Simulation summary

When AsLi5O (F-43m, cubic) is calculated with r2SCAN, the me* is 0.15 m_e.
When WC-type NbN (P-6m2) (-3.6% biaxial strain in the (10-10) plane) is calculated with PBE (remark: without LO-TO splitting), the top zone-centre optical mode is 599 cm-1.
When ilmenite-type MnNiO3 (R-3) (+1.5% uniaxial strain along [1-100]) is calculated with PW91 (remark: not the ground state; doubtful), the directional harmonic mean hole mass ⟨1/mh*⟩⁻¹ is 1.637 m_e.
We ran HSE06 on AlN2Sc (P-3m1, trigonal) and found that its calculated VBM–CBM gap is 1.3 eV.
We ran r2SCAN on PtNi3GeSi3 (Pm) (-1% uniaxial strain along [100]) and found that its unit-cell edge length a is 5.218 Å, its cell length b is 3.454 Å, its lattice constant c is 5.782 Å, its ρ is 8.413 g/cm3, its average nearest-neighbor distance is 2.303 Å and its shortest bond length from Ni to its first coordination sphere is 2.234 Å.
When NaS (P-62m) is measured, the formation enthalpy is -48.1 kcal/mol (298 K). We ran PBE on alpha-disodium disulfide and found that its ΔEf is -0.8 eV atom⁻¹.
When BiZr (Cmcm) is measured, the volume is 24.80 Å³/atom (293 K, diffraction). We ran LDA on BiZr (P6_3/mmc, hexagonal) and found that its volume per atom is 25 Å3/atom.
We ran PET-OMat-S (machine-learned potential) on AsCu2Ru2Sb (P4mm, tetragonal) and found that its volume per atom is 16 Å3/atom.
When Pb3Y (Pm-3m, cubic) is calculated with optB88-vdW, the DOS near EF (about ±0.2 eV) is 0.633 states/eV per atom, the Fermi velocity averaged over the Fermi surface is 6.113 10⁵ m/s, the Hill-averaged shear modulus GH is 6.80 GPa, the polycrystalline Young's modulus (Hill) is 19.43 GPa, the elastic stiffness constant C11 is 48.21 GPa and the elastic stiffness constant C12 is 44.54 GPa.
When AsIn4Sb3 (R3m, rhombohedral) is calculated with LDA, the calculated VBM–CBM gap is 0.0 eV.
When AlBSb2 (R3m, rhombohedral) is calculated with PBE, the ρ is 4.838 g/cm3, the average nearest-neighbor distance is 2.405 Å, the unit-cell edge length a is 4.047 Å, the lattice constant c is 20.42 Å and the avg. 1NN shell distance (Sb site) is 2.464 Å.
We ran PBE on rock-salt strontium monotelluride (Fm-3m, cubic) and found that its volume per atom is 38 Å3/atom.
When NaAgClBr (R3m) (-0.75% biaxial strain in the (0001) plane) is calculated with PET-OMat-S (machine-learned potential), the volume per atom is 24 Å3/atom.
When Al4TeSeS2 (P3m1) (P3m1 order with 12% unlike pairs) is calculated with HSE06@PBE, the calculated VBM–CBM gap is 1.0 eV.
When CdPbSe2 (P3m1, trigonal) (under 2 GPa) is calculated with PBE (remark: doubtful), the directional harmonic mean hole mass ⟨1/mh*⟩⁻¹ is 0.612 m_e.
We ran PBE on S2SeTe2Zn5 (C222, orthorhombic) and found that its me* is 0.10 m_e.
In the lab, Mo2N (phase not stated) shows a density of 9.46 g/cm³. When dimolybdenum nitride (Mo2N) (R-3m, rhombohedral) is calculated with r2SCAN, the unit-cell edge length a is 2.884 Å, the lattice constant c is 14.99 Å, the ρ is 9.495 g/cm3 and the average nearest-neighbor distance is 2.148 Å.
When SrMgF4 (P4/mmm) is calculated with RPBE, the ΔEf is -3.5 eV atom⁻¹.
When CuAu-ordered GaInSb2 (P-4m2, tetragonal) is calculated with LDA, the lowest ω_opt(Γ) (< 0 if imaginary) is 41.31 cm-1.
We ran LDA on C5Ti6 (C2/m, monoclinic) (remark: doubtful: it includes the strain energy of another functional's geometry) and found that its ΔEf is -0.9 eV atom⁻¹.
When SnSi5C6 (P3m1) (+1% uniaxial strain along [0001]) is calculated with GFN1-xTB (tight binding), the energy relative to the unstrained structure is 1.469 meV/atom and the axial stress under uniaxial loading (tensile positive) is 3.985 GPa.
When GaO3Sc (C2/m, monoclinic) is calculated with PBEsol, the volume per atom is 12 Å3/atom.
When InN3Y2 (P-3m1, trigonal) ([0001] axis strained uniaxially by +2%) is calculated with LDA, the calculated minimum vertical band gap is 0.685 eV.
We ran r²SCAN+D3(BJ) on vanadium(III) oxide chloride (VOCl) (Pmmn, orthorhombic) (remark: doubtful) and found that its lowest ω_opt(Γ) (< 0 if imaginary) is -703.8 cm-1.
When Cu2SSe (P3m1) (-2.25% biaxial strain in the (0001) plane, other dimensions held) is calculated with PBEsol, the average nearest-neighbor distance is 2.248 Å, the shortest bond length from S to its first coordination sphere is 2.107 Å and the longest S–X distance (X = first-shell neighbor) is 2.260 Å.
When Fe2PtNi (I4/mmm) is calculated with PBE, the volume per atom is 13 Å3/atom.
When beta-BiFeO3 (Pnma) is calculated with revPBE, the calculated VBM–CBM gap is 0.0 eV.
When P2PbSi (R3m, rhombohedral) is calculated with GLLB-SC, the calculated VBM–CBM gap is 0.8 eV.
We ran rSCAN on As2CaV2 (P-3m1, trigonal) and found that its calculated VBM–CBM gap is 0.0 eV.
When GeO8Zr3 (I-42m, tetragonal) (under biaxial strain of +1.6% in the (001) plane, other dimensions fixed) is calculated with PBE, the average nearest-neighbor distance is 1.977 Å, the shortest bond length from Zr to its first coordination sphere is 2.078 Å and the longest Zr–X distance (X = first-shell neighbor) is 2.268 Å.
When AsLi2Na (Fm-3m, cubic) is calculated with LDA, the ρ is 3.019 g/cm3, the average nearest-neighbor distance is 2.713 Å, the unit-cell edge length a is 6.265 Å and the mean bond length between the As site and its 8 nearest neighbours is 2.713 Å.
When Al7Co2Ni5 (P2/m, monoclinic) (-1.2% (010) biaxial strain) is calculated with LDA, the volume per atom is 11 Å3/atom.